* RhK3ClF5 [Cm, #8]: r²SCAN enthalpy of formation -2.43 eV per atom
* CaBiF6 [C2/m]: r2SCAN+D3(BJ) calculated band gap 0.00 eV
* In4NPAs2 [P3m1, #156]: LDA (remark: doubtful: it includes the strain energy of another functional's geometry) enthalpy of formation -0.08 eV per atom
* Sn4SO7 [R3, #146], +3% shear deformation between [0001] and [1-100]: HSE mean NN distance 2.105 Å, shortest S–X distance (X in the first shell) 2.380 Å, longest S bond length in the first coordination shell 2.383 Å
* W5Cr2 [C2/m, #12], +2.4% biaxial strain parallel to (010): AM05 calculated band gap 0.00 eV
* Al2CoIr2FeZr2 [P-4m2, #115], at the lattice parameters of Ti2FeIr2CoAl2: HSE calculated band gap 0.00 eV
* MgCePt2P2 [P-3m1]: PET-OMat-S (machine-learned potential) volume 18.2 A^3/atom
* Al2MoTi3 [P-3m1, #164], [0001] axis strained uniaxially by -1.5%: vdW-DF-C09 calculated band gap 0.00 eV
* Ni7Zn3 [C2/m]: MACE-MPA-0 (machine-learned potential) G_VRH 66.81 GPa, modulus of elasticity (Hill average) 176.2 GPa, isotropic Poisson ratio (VRH) 0.319, polycrystalline longitudinal sound velocity 5.371 km s⁻¹, vt (polycrystal) 2.771 km s⁻¹, Debye temperature from elastic constants 408.2 K
* NiCa2I [P2_1/m, #11]: PBEsol+DMFT highest long-lived on-site d-electron moment in the paramagnetic (PM) phase 0.000 μ_B, largest instantaneous d-electron local moment 0.470 μ_B, mass enhancement m*/m 1.001
* Ag8Li [P-3m1], -0.75% uniaxial strain along [0001]: GGA-PBEsol volume 16.4 A^3/atom
* oP10-FeB4, +3% biaxial strain parallel to (001): r2SCAN+rVV10 calculated band gap 0.00 eV [experiment: unstrained FeB4 (Pnnm): band gap 0 eV (a metal, no gap)]
* RbCuGaF6 [P312]: MS-B86bl electron spin polarization in an energy window around EF -100 %, largest single-site spin moment (m_max) 0.776 μ_B
* HgKF3 [Pm-3m, #221]: GGA-PBEsol isotropic Poisson ratio (VRH) 0.396, polycrystalline longitudinal sound velocity 3.738 km s⁻¹, vt (polycrystal) 1.554 km s⁻¹, Debye temperature from elastic constants 198.2 K
* TlRbSn2O3 [R-3m]: BEEF-vdW enthalpy of formation -1.27 eV per atom
* Mn3Ir4Ga [Pmmm]: GGA-PBEsol (remark: doubtful) a 3.564 Å, lattice parameter b 3.849 Å, c lattice constant 7.700 Å, density 15.77 g/cm³, mean NN distance 2.590 Å, shortest Ga–X distance (X in the first shell) 2.623 Å
* Cu4Pt5Mo [P4/mmm, #123]: GGA-PBEsol enthalpy of formation -0.19 eV per atom
* MnAu3Ga [P21/m], spins alternating (010) planes: GGA-PBEsol volume 16.1 A^3/atom
* TiPdAl [P63/mmc]: HSE volume 15.1 A^3/atom
* C14H8S2 [P2_1/c, #14], P = 2 GPa: HSE06+D3 a 16.65 Å, lattice parameter b 7.183 Å, c lattice constant 7.931 Å, density 1.687 g/cm³, mean NN distance 1.213 Å, shortest S–X distance (X in the first shell) 1.708 Å
* ordered Cs0.5Rb0.5LiTe [P4mm, #99]: GGA-PBEsol bulk modulus K 18 GPa
* Ti2ScSrBa2O9 [P-3m1, #164]: GGA-PBEsol volume 12.9 A^3/atom
* Ag2GaSbSe4 [Cmme]: r²SCAN density 6.781 g/cm³, mean NN distance 2.700 Å, a 7.929 Å, lattice parameter b 11.26 Å, c lattice constant 7.931 Å, average distance from the Ga site to its 6 nearest neighbors 2.721 Å
* Ge6H16O4P2 [P-1]: GAM (remark: doubtful) CBM effective mass 0.60 m0
* Tl2AgMnTe4 [I-42m, #121]: GGA-PBEsol bulk modulus K 35 GPa
* AgCuCo6 [Pmm2, #25], P = 10 GPa: r2SCAN+rVV10 D(E) averaged from about 0.2 eV below to about 0.2 eV above EF 0.655 states/eV per atom, electron spin polarization in an energy window around EF -58.45 %, largest single-site spin moment (m_max) 2.002 μ_B
* C46H26Br6N8O12 [P-1, #2], P = 1 GPa: HSE06+D3(BJ) calculated minimum direct energy gap 2.240 eV
* Sn2Mn2Sm [I4/mmm, #139]: GGA-PBEsol (remark: not the ground state) enthalpy of formation -0.10 eV per atom
* Cu9In2Ge [I4/mmm], I4/mmm order with 67% unlike pairs: PET-OMat-S (machine-learned potential) enthalpy of formation 0.04 eV per atom
* GdAgOSe [P4/nmm]: GGA-PBEsol enthalpy of formation -1.98 eV per atom
* MgCdZn4O6 [P3m1]: GW (G0W0 from HSE06) calculated band gap 2.24 eV
* CdNi3 [I4/mmm, #139], ferromagnetic order: BEEF-vdW calculated band gap 0.00 eV